First-principles data

ordered Hf₂Ir₂CoNiAl₀.₅Ga₁.₅ [Fmm2, #42] / DFT-PBEsol / net magnetic moment μ 0.14 Bohr magnetons per atom
Cr₂O₃, film, in (010) orientation,, approx. thickness 8 Å, Mn instead of the outermost Cr / DFT-PBEsol / net magnetic moment μ 1.40 Bohr magnetons per atom
zircon-type VYbO₄(100) surface, 3.5 Å thick film / DFT (LDA) / net magnetic moment μ 0.17 Bohr magnetons per atom
AlCu₂Co(010) surface [C2/m, #12], 8.1 Å thick film / hybrid DFT (HSE06) / net magnetic moment μ 0.44 Bohr magnetons per atom
Gd2AgZn [P4/mmm] / DFT (r2SCAN) / net magnetic moment μ 3.76 Bohr magnetons per atom
CoNd₂BaO₅ [Immm, #71] / mTASK / net magnetic moment μ 1.00 Bohr magnetons per atom
Al₂NiMn [P4/mmm, #123] / hybrid DFT (HSE06) / net magnetic moment μ 0.79 Bohr magnetons per atom; vs experiment: Ni0.5Mn0.5Al (alloy, Pm-3m): saturation moment per atom 0.385 μB (4 K, vibrating sample magnetometry)
Ni₅Fe₂(100) surface [C2/m, #12], 10.0 Å thick film / DFT (r2SCAN) / net magnetic moment μ 1.34 Bohr magnetons per atom
AlCr₄GeC₂(11-20) surface [P-6m2, #187], 5.7 Å thick film / hybrid DFT (HSE06) / net magnetic moment μ 1.34 Bohr magnetons per atom
Mn3Ge [P63/mmc], (10-11) surface, 6.0 Å film / DFT (r2SCAN) / net magnetic moment μ 2.99 Bohr magnetons per atom
CrIr3 [P63/mmc], (0001) surface, 4.3 Å film / vdW-DF-C09 / net magnetic moment μ 0.47 Bohr magnetons per atom
Mn₂PbI₆ [C2/m, #12], two-dimensional (2D) nanosheet, 2-layer slab / HSE06+D3 / net magnetic moment μ 1.11 Bohr magnetons per atom
Ir2CoZn [R3m], (11-20) surface, 5.4 Å film / hybrid DFT (HSE06) / net magnetic moment μ 0.77 Bohr magnetons per atom
Fe₄Mn(001) surface [Fmmm, #69], 9.9 Å thick film / DFT-PBEsol / net magnetic moment μ 1.95 Bohr magnetons per atom
U₂PN₂ [P-3m1, #164] / hybrid DFT (HSE06) / net magnetic moment μ 0.60 Bohr magnetons per atom
LiCrCoIO6 [R3] / DFT-PBEsol / net magnetic moment μ 0.30 Bohr magnetons per atom
Ti4NbGa3 [I4/mcm], (101) surface, 6.7 Å film / DFT-PBEsol / net magnetic moment μ 0.19 Bohr magnetons per atom
CsMnBiCl6 [P312], (11-20) surface, 10.2 Å film / HISS / net magnetic moment μ 0.56 Bohr magnetons per atom
CoNi3 [R-3m], (10-10) surface, 4.2 Å film / hybrid DFT (HSE06) (remark: doubtful: the cells may be in different spin or electronic states, so their differences needn't come from the stated change) / net magnetic moment μ 1.16 Bohr magnetons per atom
Zn₆Cu₂Mn(010) surface [C2/m, #12], 7.6 Å thick film / hybrid DFT (HSE06) (remark: not the ground state) / net magnetic moment μ 0.44 Bohr magnetons per atom
Cu₂Ag₂TeO₆(010) surface [C2/m, #12], 13.2 Å thick film / DFT (r2SCAN) (remark: not the ground state) / net magnetic moment μ 0.18 Bohr magnetons per atom
Ga₄ZnMn₅(101) surface [P4/mmm, #123], 7.9 Å thick film / DFT (LDA) / net magnetic moment μ 1.48 Bohr magnetons per atom
U2Ni2Sn [P4/mbm], (100) surface, 6.7 Å film / PBEsol+SOC / net magnetic moment μ 0.33 Bohr magnetons per atom
Ni₂PdPtFe₂ [P4/mmm, #123] / WC / net magnetic moment μ 1.27 Bohr magnetons per atom